According to DFT-PBE, a sheet of SnSc2Te4 has a mean NN distance of 2.971 Å, a vertical distance between the top and bottom atoms of 10.68 Å, a lattice parameter a of 4.256 Å and an average distance from the Sc site to its 6 nearest neighbors of 2.977 Å.
According to DFT-PBEsol, tetragonal Hf2CN (space group P4/mmm) (-2.4% isotropic strain within the (001) plane) has a strain along the (001) plane normal of 0.905 %.
According to rigid-ion Morse (force field), orthorhombic GeSiO4 (space group Cmmm) (8 GPa) has a cell volume per atom of 9 Å3/atom.
At the DFT-PBE level, a 2D form of ReSTe (remark: doubtful) shows an electron work function of 3.8 eV.
At the DFT-PBEsol level, B-alpha SnCsI3 shows a cell volume per atom of 47 Å3/atom. In experiments on SnCsI3 (Pnma), the volume is 43.59 Å³/atom (300 K, diffraction).
According to MACE-MPA-0 (machine-learned potential), wurtzite AlAs has a B_0 of 86 GPa. In the lab, AlAs (zincblende, F-43m) shows a bulk modulus of 77 GPa.
According to MACE-MPA-0 (machine-learned potential), orthorhombic MgAs2O6 (space group Cmmm) has a Hill shear modulus of 93.32 GPa, a Young's modulus (Voigt–Reuss–Hill average) of 230.8 GPa, a ΔE vs. P42/mnm order of 34.32 meV/atom, a ν_VRH of 0.237, a longitudinal acoustic velocity (polycrystalline average) of 7.428 km s⁻¹ and a v_t (polycrystal) of 4.362 km s⁻¹.
At the PBE+U level, orthorhombic NiRbBO3 (space group P212121) shows a lattice parameter a of 6.988 Å, a b lattice parameter of 7.002 Å and a lattice constant c of 7.003 Å.
At the DFT-PBE level, RhCo2Pt3 (space group P4/mmm) (+0.5% uniaxial strain along [100]) shows a density of states within about 0.2 eV of the Fermi energy of 1.351 states/eV per atom, a DOS spin polarization near E_F of -17.56 %, a largest on-site spin moment of 1.980 Bohr magnetons, a strain energy E_s of 0.385 meV/atom and a uniaxial stress σ (positive in tension) of 1.569 GPa.
According to PBE+D3, orthorhombic MgBaB8 (space group Pmn21) has a calculated VBM–CBM gap of 0.0 eV.
At the PET-MAD-S 1.6 (machine-learned potential) level, 3C-SiC (space group F-43m) shows a cell volume per atom of 10 Å3/atom. In the lab, it shows a volume of 10.35 Å³/atom (diffraction).
According to DFT (LDA), a 2D form of ReSeTe (in the unit cell of WSeTe) has an electron work function of 3.9 eV.
At the DFT-PBE level, rhombohedral InSb (space group R-3m) (remark: doubtful: the k-mesh, or the interpolation on it, may be too coarse) shows a cell volume per atom of 28 Å3/atom. Measurements on InSb (F-43m) find a volume of 33.98 Å³/atom (diffraction).
According to DFT-PBEsol, MnO2 (space group P42/mnm) (on the lattice of TcO2) has a calculated VBM–CBM gap of 0.0 eV. Measurements on unstrained MnO2 (β, P42/mnm) find a band gap of 0.26 eV.
According to DFT-PBEsol, cubic ZnSe (space group F-43m) (in the unit cell of ZnS) (remark: without LO-TO splitting) has a highest Γ-point phonon frequency of 267 1/cm. Experiment gives unstrained ZnSe (zinc blende, F-43m) a highest zone-centre phonon of 205 cm⁻¹ (powder, 300 K, Raman scattering).
At the HSE06@PBE level, orthorhombic Zn2MgO3 (space group Imm2) (-1.2% [001] uniaxial strain) shows a calculated VBM–CBM gap of 3.3 eV. Measurements on Zn2MgO3 (alloy, P63mc) find a band gap of 3.99 eV (film, optical transmission).
According to DFT (LDA), triclinic In3As2Sb (space group P1) (+2.25% isotropic strain within the (010) plane) has a strain energy E_s of 9.681 meV/atom and an avg. in-plane stress (+ = tension) of 2.278 GPa.
According to PBE+D3, trigonal Mg3S2Se (space group P-3m1) has a calculated VBM–CBM gap of 2.1 eV.
At the PBE0@PBE level, WMoS2Se2 (space group Cm) shows a calculated VBM–CBM gap of 2.1 eV. Measurements on WMoS2Se2 (alloy, P63/mmc) find an optical gap of 1.74 eV (nanostructure, UV-Vis absorbance).
According to WC, trigonal PtSnS4 (space group P-3m1) (in the unit cell of SnPtSe4) has a calculated min. direct gap of 1.031 eV.
According to DFT-r2SCAN, a 2D form of MoSeTe (in-plane strain: +3.6%, biaxial) has an E_vac − E_VBM of 5.3 eV.
According to WC, rhombohedral SnGe6Si (space group R3m) (+2% isotropic strain within the (11-20) plane) has a cell volume per atom of 25 Å3/atom.
According to DFT (LDA), tetragonal Ni3Pt3CoMn (space group P-4m2) has a cell volume per atom of 12 Å3/atom.
At the HSE06@PBE level, trigonal Al2SeS (space group P3m1) (ordered, space group P3m1, 33% unlike pairs) shows a calculated VBM–CBM gap of 2.1 eV.